Calculated properties

crystal & space group & case & functional & result & experiment \\
\hline
β-cobalt aluminide & - & +3% [111] uniaxial strain & GGA-PBEsol & lowest zone-center optical phonon frequency (negative if imaginary) 298.1 cm⁻¹ & - \\
Ti4CrN5 & I4/m & - & SevenNet-l3i5 (machine-learned potential) & lowest zone-center optical phonon frequency (negative if imaginary) 80.95 cm⁻¹ & - \\
GeSiC2 & P3m1 & - & r²SCAN & lowest zone-center optical phonon frequency (negative if imaginary) 214.0 cm⁻¹; ε$_∞$ (isotropic average) 7.054; static refractive index n(0) averaged over directions 2.656; refractive index difference n$_e$ − n$_o$ 0.079 & - \\
AuPt & P4/mmm & under biaxial strain of +0.5% in the (110) plane & PET-OMAD-S (machine-learned potential) & lowest zone-center optical phonon frequency (negative if imaginary) 101.9 cm⁻¹ & - \\
orthorhombic K5RbS6 & Amm2, orthorhombic & - & GGA-PBE & lowest zone-center optical phonon frequency (negative if imaginary) 67.48 cm⁻¹; ε$_∞$ (isotropic average) 3.066 & - \\
Pt5Ni3Ge2Si6 & Pm & - & PET-OMat-S (machine-learned potential) & lowest zone-center optical phonon frequency (negative if imaginary) 51.81 cm⁻¹ & - \\
Au$_2$Th & P6/mmm & at a pressure of 4.5 GPa & SevenNet-0 (machine-learned potential) & lowest zone-center optical phonon frequency (negative if imaginary) 44.58 cm⁻¹ & - \\
Al2SeS & P-6m2 & - & PBE+D3(BJ) & lowest zone-center optical phonon frequency (negative if imaginary) 23.78 cm⁻¹; ε$_∞$ (isotropic average) 6.363 & - \\
BiMg & P$\bar{6}$m2 & under biaxial strain of +1% in the (0001) plane & LDA & lowest zone-center optical phonon frequency (negative if imaginary) 121.6 cm⁻¹ & - \\
PdPt$_3$SiGe$_3$ & Pm & - & PET-OMat-S (machine-learned potential) & lowest zone-center optical phonon frequency (negative if imaginary) 31.54 cm⁻¹ & - \\
hcp Ag & P63/mmc & - & PET-OMat-S (machine-learned potential) & lowest zone-center optical phonon frequency (negative if imaginary) 66.01 cm⁻¹ & - \\
NbRuSr$_2$O$_6$ & P4/mmm & - & SevenNet-0 (machine-learned potential) & lowest zone-center optical phonon frequency (negative if imaginary) -125.3 cm⁻¹ & - \\
AlCsBrF$_2$ & Imm2 & - & PET-MAD-S 1.6 (machine-learned potential) & lowest zone-center optical phonon frequency (negative if imaginary) 16.77 cm⁻¹ & - \\
Au3Ag5Sn8 & Pm & - & MACE-MPA-0 (machine-learned potential) & lowest zone-center optical phonon frequency (negative if imaginary) 18.42 cm⁻¹ & - \\
CdHgI4 & P-4m2 & - & PET-MAD-S 1.6+D3(BJ) (machine-learned potential) & lowest zone-center optical phonon frequency (negative if imaginary) 14.84 cm⁻¹ & - \\
cubic perovskite KZnF3 & Pm-3m & -1.6% uniaxial strain along [001] & GGA-PBE & lowest zone-center optical phonon frequency (negative if imaginary) 115.2 cm⁻¹; ε$_∞$ (isotropic average) 2.376; static refractive index n(0) averaged over directions 1.542; refractive index difference n$_e$ − n$_o$ -0.001 & unstrained KZnF3 (Pm-3m): electronic permittivity = 2.17 (single crystal, infrared reflectivity at room temperature), refractive index = 1.53 (at 589 nm) \\